{"compound": "CdTeMoO6", "system": "sheet, -1.5% uniaxial strain in its plane, at right angles to a shortest lattice vector", "method": "DFT-PBEsol", "VBM depth below vacuum [eV]": 8.02}
{"compound": "L10 CoPt", "space_group": "P4/mmm", "system": "spins ferromagnetic", "method": "DFT-PBE", "magnetic moment [μ_B/atom]": 1.17, "lab value": "CoPt (P4/mmm): net moment = 1.2 μB/atom"}
{"compound": "Pb₂TeS₅", "space_group": "C2/c, monoclinic", "method": "HSE06@PBE", "calculated smallest valence-to-conduction band gap at the same k-point [eV]": 1.278}
{"compound": "hexagonal SnTi₃", "method": "PET-OMAD-S (machine-learned potential)", "volume [A^3/atom]": 17.3}
{"compound": "MgCdZn2O4", "space_group": "P3m1", "method": "DFT-PBE", "calculated smallest valence-to-conduction band gap at the same k-point [eV]": 0.458}
{"compound": "Al₄PAs₃", "space_group": "Pmm2, orthorhombic", "method": "GFN1-xTB (tight binding)", "volume [A^3/atom]": 21.5}
{"compound": "Ga2In2AsSb3", "space_group": "Pm", "system": "-3% biaxial strain in the (100) plane", "method": "DFT-PBEsol", "energy relative to the unstrained structure [meV atom⁻¹]": 19.86, "average in-plane normal stress (+ tensile, − compressive) [GPa]": -3.480}
{"compound": "Cr₃Se₄", "system": "sheet", "method": "RPBE", "magnetic moment [μ_B/atom]": 1.43}
{"compound": "In3Ga2AlP6", "space_group": "Cm", "system": "+1% uniaxial strain along [100]", "method": "PET-MAD-S 1.6+D3(BJ) (machine-learned potential)", "volume [A^3/atom]": 22.8}
{"compound": "PdNiGeSi", "space_group": "Pm", "system": "+4.5% biaxial strain in the (001) plane", "method": "SevenNet-0 (machine-learned potential)", "remark": "doubtful: it relaxed to a cell whose proportions differ from the given one's by over 8%", "volume [A^3/atom]": 14.7}
{"compound": "NiCoGe₂", "space_group": "Pmn2₁, orthorhombic", "system": "+6.75% shear strain between [001] and [010]", "method": "rSCAN", "density of states N(E) averaged over approximately EF ± 0.2 eV [states/eV per atom]": 0.329}
{"compound": "AgYCs₂Cl₆", "space_group": "Fm3̄m, cubic", "system": "-2% biaxial strain in the (001) plane", "method": "PET-OMAD-S (machine-learned potential)", "volume [A^3/atom]": 28.9}
{"compound": "Mo₃TiCN₃", "space_group": "P3m1, trigonal", "method": "DFT-PBEsol", "remark": "without LO-TO splitting", "highest phonon wavenumber at q = 0 (without LO–TO splitting) [cm⁻¹]": 696}
{"compound": "Al₂FeRu", "space_group": "P4/mmm, tetragonal", "system": "at 2 GPa", "method": "DFT-PBE", "volume [A^3/atom]": 12.7}
{"compound": "tetragonal TiBaO₃", "space_group": "P4mm, tetragonal", "method": "DFT-r2SCAN", "unit-cell parameter a [Å]": 3.973, "unit cell dimension c [Å]": 4.110, "density ρ [g/cc]": 5.969, "average nearest-neighbor distance [Å]": 2.085, "minimum first-shell distance around O [Å]": 1.822, "longest center-to-vertex distance in the O coordination polyhedron [Å]": 1.993, "lab value": "a = 3.99 Å, density = 6.02 g/cm³ (perovskite)"}
{"compound": "CsKAgBiBr6", "space_group": "F-43m", "system": "+1.5% biaxial strain in the (110) plane", "method": "PET-MAD-S 1.6 (machine-learned potential)", "energy relative to the unstrained structure [meV atom⁻¹]": 0.329, "average in-plane normal stress (+ tensile, − compressive) [GPa]": 0.323}
{"compound": "TiHf₂CN₂", "space_group": "P3m1, trigonal", "system": "+0.5% biaxial strain in the (11-20) plane", "method": "DFT-PBE", "density of states N(E) averaged over approximately EF ± 0.2 eV [states/eV per atom]": 0.308, "energy relative to the unstrained structure [meV atom⁻¹]": 0.832, "average in-plane normal stress (+ tensile, − compressive) [GPa]": 2.577}
{"compound": "PdPtSbBi", "space_group": "P3m1, trigonal", "method": "PW91", "density of states N(E) averaged over approximately EF ± 0.2 eV [states/eV per atom]": 0.554, "mean Fermi velocity ⟨vF⟩ [10⁵ m/s]": 7.021}
{"compound": "Ti₂VHfO₈", "space_group": "Cmm2, orthorhombic", "system": "-0.5% biaxial strain in the (100) plane", "method": "DFT-PBEsol", "remark": "doubtful", "spin polarization near the Fermi level [%]": 93.13}
{"compound": "Au₂Ag", "space_group": "Immm, orthorhombic", "system": "-3% biaxial strain in the (001) plane", "method": "PET-OMat-S (machine-learned potential)", "energy relative to the unstrained structure [meV atom⁻¹]": 11.88, "average in-plane normal stress (+ tensile, − compressive) [GPa]": -3.441}
{"compound": "WMoS4", "space_group": "R3m", "method": "MACE-MPA-0+D3(BJ) (machine-learned potential)", "volume [A^3/atom]": 17.6}
{"compound": "SbB₂N₃", "space_group": "R32, rhombohedral", "system": "on the lattice of AlB2N3", "method": "rVV10", "density of states N(E) averaged over approximately EF ± 0.4 eV [states/eV per atom]": 0.078}
{"compound": "Ge₂SiC", "space_group": "P3m1, trigonal", "system": "at 8 GPa", "method": "LAK", "remark": "doubtful", "density of states N(E) averaged over approximately EF ± 0.2 eV [states/eV per atom]": 0.222}
{"compound": "PdTe₂", "space_group": "P3̄m1, trigonal", "method": "DFT (LDA)", "density of states N(E) averaged over approximately EF ± 0.2 eV [states/eV per atom]": 0.449, "mean Fermi velocity ⟨vF⟩ [10⁵ m/s]": 7.232}